First-principles data

hexagonal SrNiPdSi (space group P63mc, No. 186) / PET-OMat-S (machine-learned potential) / V/N: 20 Å³ per atom
InGa4P2As3 (space group Imm2), -3% biaxial strain in the (001) plane / PET-OMAD-S (machine-learned potential) / V/N: 22 Å³ per atom
rhombohedral PdCu2In2 (space group R-3m, No. 166) / optB88-vdW / V/N: 17 Å³ per atom
orthorhombic CdSe (space group Cmcm, No. 63) / r2SCAN+rVV10 / V/N: 25 Å³ per atom; vs experiment: CdSe (P63mc): volume = 28.05 Å³/atom (diffraction)
orthorhombic CaMg2CrSe4 (space group Fmmm, No. 69) / r²SCAN (remark: not the ground state) / V/N: 22 Å³ per atom
Ge6Si5C3 (space group Cm), -1% uniaxial strain along [001] / SevenNet-0 (machine-learned potential) (remark: doubtful: it relaxed to a cell whose proportions differ from the given one's by over 8%) / V/N: 17 Å³ per atom
monoclinic TiVRh (space group P2/c, No. 13), at 20 gigapascals / PET-MAD-S 1.6 (machine-learned potential) / V/N: 13 Å³ per atom
orthorhombic Rb2Pt3S4 (space group Fmmm, No. 69), biaxial ε_∥ = -2%, (001) plane / GGA-PBEsol / V/N: 24 Å³ per atom; vs experiment: unstrained Rb2Pt3S4 (Fmmm): volume = 25.59 Å³/atom (diffraction)
rhombohedral Zr4N3 (space group R3m, No. 160), biaxial ε_∥ = +1.6%, (0001) plane / MACE-MPA-0 (machine-learned potential) / V/N: 14 Å³ per atom
tetragonal Ir3Si (space group I4/mcm, No. 140), biaxial ε_∥ = +1.5%, (001) plane / r²SCAN / V/N: 14 Å³ per atom
orthorhombic HfCuGa2 (space group Cmcm, No. 63) / GGA-PBEsol / V/N: 15 Å³ per atom
Ru7Al3 (space group C2/m) / GGA-PBEsol / V/N: 13 Å³ per atom